HISS gives a (001) film of Ir2In5 (about 11 Å thick, with La for the outermost In) a vacuum work function of 4.1 eV. optB88-vdW predicts that the (100) surface of VIr8 (space group No. 139) (8.1 Å thick) (remark: doubtful: it includes the strain energy of another functional's geometry) has a surface energy per unit area of 3.3 J/m2. r2SCAN+rVV10 gives PtNi2 (space group C2/m) a density of states within about 0.2 eV of the Fermi energy of 1.173 states/eV per atom, a spin polarization near the Fermi level of -73.08 % and a maximum local spin moment of 0.903 μB. hybrid DFT (HSE06) predicts that the neutral lithium interstitial in K3NaP2O6F2 (space group No. 164) (28-atom host supercell) (remark: doubtful: the run may have ended in a false, metastable or unconverged electronic or spin state) has a calculated maximum bandgap in the neighbourhood of the Fermi energy of 5.375 eV. DFT (r2SCAN) predicts that NbMoCr2C2 (space group P4mm) has a unit cell dimension a of 3.082 Å, a c lattice constant of 7.089 Å, a mass density of 7.814 g/cm^3, an average nearest-neighbor distance ⟨dNN⟩ of 2.012 Å and an average distance between Nb and its 5 nearest neighbours of 2.179 Å. PET-MAD-S 1.6 (machine-learned potential) gives Cs4Na4Tl4BiSb3 (space group No. 160) a cell volume per atom of 40 A^3/atom. HISS+SOC predicts that the (010) surface of InGa4NAs4 (space group No. 8) (5.9 Å thick) has a calculated E_gap of 1.5 eV. hybrid DFT (HSE06) gives the (001) surface of LiScSi2O6 (space group C2/c) (5.0 Å film) an average nearest-neighbor distance ⟨dNN⟩ of 1.657 Å, a vertical distance between the film's topmost and bottommost nuclei of 4.730 Å and a minimum nearest-neighbour distance of 1.564 Å. hybrid DFT (HSE06) gives NaCaNi4In4 (space group P-1) a density of states within about 0.4 eV of the Fermi energy of 0.397 states/eV per atom, a Voigt–Reuss–Hill shear modulus of 25.25 GPa, a Young's modulus (Voigt–Reuss–Hill average) of 66.70 GPa, a maximum zone-centre vibrational frequency of the computational cell of 240.9 cm^-1, a Voigt-Reuss-Hill Poisson ratio ν_VRH of 0.321 and a polycrystalline longitudinal sound velocity of 3.903 km/s. BEEF-vdW predicts that the (110) surface of V3Ag2 (space group No. 139) (4.2 Å thick) has a vacuum work function of 4.5 eV. Hartree-Fock+SOC predicts that carbon substituting for oxygen (next to 2 Ga and 1 Ta) in wolframite-type gallium tantalate (space group No. 13) (6.25% C doping) (remark: doubtful: the cell isn't fully relaxed) has a calculated maximum bandgap in the neighbourhood of the Fermi energy of 10.82 eV and a calculated gap between the highest occupied and lowest unoccupied levels of 10.82 eV. In the lab, undoped GaTaO4 (P2/c) shows a band gap of 4.61 eV (powder, diffuse reflectance). DFT (PBEsol) gives the neutral selenium vacancy (site 1 of 2) in Pb4SSe3 (space group No. 44) (32-atom host supercell) (remark: doubtful: the k-mesh, or the interpolation on it, may be too coarse) an average nearest-neighbor outward relaxation at the defect site of -0.070 Å and a displacement d_max of the most displaced host atom of 0.161 Å.